BVO4 [I-4] by PET-OMat-S (machine-learned potential) => atomic volume 15.0 Å³ per atom
rock-salt silicon carbide by LDA => atomic volume 8.0 Å³ per atom; vs experiment: SiC (R3m): volume 10.34 Å³/atom (diffraction)
CdMgC2S6 [R-3], +1% biaxial strain in the (0001) plane by PET-MAD-S 1.6 (machine-learned potential) => atomic volume 19.5 Å³ per atom
CuCaOS [Pmmm] by PBE => atomic volume 16.8 Å³ per atom
ZrWMo2Se2Te6 [Pm] by rev-vdW-DF2 => atomic volume 25.2 Å³ per atom
ordered Sn0.5GeSi1.5N4 [Pm], -1.2% biaxial strain parallel to (001) by MACE-MPA-0 (machine-learned potential) => atomic volume 12.0 Å³ per atom
intermetallic NiCuAl3 [P3m1] by PBE => atomic volume 14.4 Å³ per atom
ordered Sn0.875Si0.125 [P3m1], +0.75% biaxial strain parallel to (10-10) by r2SCAN+D3(BJ)-ATM => atomic volume 33.2 Å³ per atom